First-principles data

| compound | space group | case | functional | remark | result | measured |
|---|---|---|---|---|---|---|
| indium aluminum nitride (InAl2N3) | No. 119 | - | DFT-PBEsol | - | lowest q = 0 optical phonon frequency ν_opt (minus sign if imaginary) 156.6 1/cm; orientation-averaged phonon thermal conductivity at room temperature 90.07 W/mK; lattice thermal conductivity perpendicular to the c axis at room temperature 110.0 W/mK; isotropic average of the lattice thermal conductivity tensor at room temperature in the absence of isotopic disorder 90.64 W/mK | - |
| AlB2-type titanium diboride | No. 191 | under 2.5 GPa pressure | DFT-PBE | - | atomic volume 8.5 Å³ per atom | TiB2 (P6/mmm) at ambient pressure: volume 8.55 Å³/atom (diffraction) |
| A15 niobium-tin | - | ε_biax = +1% in the (001) plane | DFT-PBEsol | doubtful | strain energy -0.234 meV per atom | - |
| scandium indium nitride (Sc2InN3) | No. 139 | ε_biax = -0.75% in the (001) plane | DFT-PBEsol | doubtful | conduction-band effective mass 0.26 m_0 | - |
| hcp cadmium | - | - | PET-OMat-S (machine-learned potential) | - | atomic volume 22.7 Å³ per atom | volume 21.59 Å³/atom (diffraction) |
| antifluorite lithium selenide | - | +1.6% strain applied along the [001] axis | DFT-PBEsol | - | atomic volume 17.7 Å³ per atom | unstrained Li2Se (Fm-3m): volume 18.05 Å³/atom (diffraction) |
| D022 titanium trialuminide | No. 139 | under 6 GPa pressure | WC | - | density of states N(E) averaged over approximately E_F ± 0.2 eV 0.414 states/eV per atom; mean carrier speed at the Fermi energy 4.730 10⁵ m/s | - |
| BPS4 (boron thiophosphate) | No. 82 | - | MACE-MPA-0 (machine-learned potential) | - | lowest q = 0 optical phonon frequency ν_opt (minus sign if imaginary) 114.7 1/cm | - |